First-principles data

Crystal  Symmetry  experiment  Functional  Mean atomic volume [Å³/atom]
FrLaO₂  I4̄2d, tetragonal  -  HSE06  27
RaBa₃Nb₂O₉  P6₃/m, hexagonal  -  r2SCAN+rVV10  18
K₂BaGa₉  I4̄m2, tetragonal  -  PBEsol  24
Li₃MnOF₃  P4/nmm, tetragonal  -  r2SCAN  9
LaHg₄In₄Pb₈  I4/m, tetragonal  -  r2SCAN  29
MgTaON  P63mc  -  r2SCAN  10
KSbF₄  P4/nmm, tetragonal  KSbF4 (Pmmn): volume = 17.86 Å³/atom (diffraction)  r2SCAN+rVV10  18
SrH₂  Fm3̄m, cubic  SrH2 (Pnma): volume = 14.93 Å³/atom (293 K, diffraction)  r2SCAN  17
PrRhTl₄Pb  P4/mmm, tetragonal  -  r2SCAN+rVV10  26
Tl₄TiO₄  I4₁/a, tetragonal  -  r2SCAN  25
CdIn₂I₄  P2₁, monoclinic  -  r2SCAN+rVV10  40
BeAuScS3  P-3m1  -  r2SCAN  19